Computed values

F3 Ga2 In2 Sb3 [No. 146] by LDA => E_form -0.91 eV/atom
Ba2ZrTiO6 [Pmm2], +1.5% uniaxial strain along [001] by HSE06 => calculated energy band gap 3.90 eV [observed: unstrained Ba2ZrTiO6 (alloy, Pm-3m): band gap = 3.3 eV (diffuse reflectance)]
GeZr2SiO8 [Imm2] by rigid-ion Morse (force field) => energy relative to the Cmm2 ordering with 60% unlike pairs 5.369 meV atom⁻¹
Nb3Ti2N5 [I4/mmm] by GGA-PBE => D(E) averaged from about 0.2 eV below to about 0.2 eV above E_F 0.433 states/eV per atom
ordered Na0.5Li0.5SbSe2 [No. 25], +1% uniaxial strain parallel to [001] by PET-OMAD-S (machine-learned potential) => cell volume per atom 24.1 A^3/atom
C1 Nb2 Si1 [No. 166] by GGA-PBE => cell volume per atom 14.3 A^3/atom
ordered Cd0.625Zn0.375S0.125Se0.875 [No. 160], (0001) plane strained biaxially by -3.6% by PET-OMat-S (machine-learned potential) => cell volume per atom 25.8 A^3/atom
ordered Hf0.5Zr0.5SSe [No. 156], (0001) plane strained biaxially by +1.2% by PBE+D3(BJ) => lattice parameter along the a axis 3.715 Å, c 11.74 Å, D_calc 5.820 g/cc, mean NN distance 2.597 Å, minimum first-shell distance around Zr 2.557 Å, longest center-to-vertex distance in the Zr coordination polyhedron 2.698 Å
Ag9 Au1 In2 [No. 65], -0.8% uniaxial strain parallel to [100] by PET-MAD-S 1.6 (machine-learned potential) => cell volume per atom 18.0 A^3/atom
C4 Sc1 Ti3 [No. 65], (010) plane strained biaxially by +1.5% by PET-MAD-S 1.6 (machine-learned potential) => cell volume per atom 11.0 A^3/atom
HfZrN2 [P4/mmm] by GGA-PBE => cell volume per atom 11.9 A^3/atom
Fe7Co [Cmmm] by SCAN => net magnetic moment μ 2.50 Bohr magnetons per atom
Co3SeSn2Te [R3m] by GGA-PBEsol => D(E) averaged from about 0.2 eV below to about 0.2 eV above E_F 0.651 states/eV per atom, spin polarization ratio near the Fermi energy 14.17 %, largest on-site spin moment 0.221 μ_B
B2 RuAl [Pm-3m], -4.5% uniaxial strain along [001] by GGA-PBEsol => cell volume per atom 13.0 A^3/atom [observed: unstrained RuAl (Pm-3m): volume = 13.39 Å³/atom (diffraction)]
ordered Cd0.5Hg0.5O [No. 123], (001) plane strained biaxially by +1.6% by GGA-PBEsol => calculated energy band gap 0.00 eV
PtS2 (platinum disulphide) [No. 164] by LDA => modulus of rigidity (Hill average) 62.21 GPa, Young's modulus E in the Hill approximation 150.9 GPa, elastic modulus C11 261.5 GPa, elastic modulus C12 81.94 GPa, elastic modulus C13 48.40 GPa, elastic modulus C33 73.15 GPa
KNaCo4Se4 [C2/m] by GGA-PBE => D(E) averaged from about 0.2 eV below to about 0.2 eV above E_F 0.792 states/eV per atom, spin polarization ratio near the Fermi energy 29.57 %, largest on-site spin moment 0.950 μ_B
C2 Hg1 Pb1 Ti4 [No. 187], (11-20) plane strained biaxially by +0.5% by GGA-PBEsol => lattice parameter along the a axis 3.146 Å, c 13.95 Å, D_calc 8.692 g/cc, mean NN distance 2.338 Å, minimum first-shell distance around Pb 3.018 Å, longest center-to-vertex distance in the Pb coordination polyhedron 3.146 Å
BiSb (bismuth antimonide) [No. 160] by PBE+D3+SOC => cell volume per atom 33.7 A^3/atom
Nb1 V2 [No. 164] by GGA-PBE => E_form 0.33 eV/atom
MnFe2 [Cmme], +2.4% biaxial strain in the (100) plane by GGA-PBEsol => D(E) averaged from about 0.2 eV below to about 0.2 eV above E_F 1.250 states/eV per atom, spin polarization ratio near the Fermi energy 47.59 %, largest on-site spin moment 2.212 μ_B, E_strained − E_unstrained 10.37 meV atom⁻¹, average in-plane normal stress (+ tensile, − compressive) 6.661 GPa
HfGeO4 (hafnium germanate) [No. 31], at 20 GPa by optB88-vdW => calculated lowest direct band-gap energy E_dir 2.912 eV
Ni3 Pd6 Rh3 Sc4 [No. 187] by GGA-PBE => largest on-site spin moment 0.000 μ_B
W4Mo [Fmmm] by GGA-PBE => lattice parameter along the a axis 3.178 Å, unit-cell parameter b 4.501 Å, c 22.50 Å, D_calc 17.15 g/cc, mean NN distance 2.752 Å, minimum first-shell distance around W 2.749 Å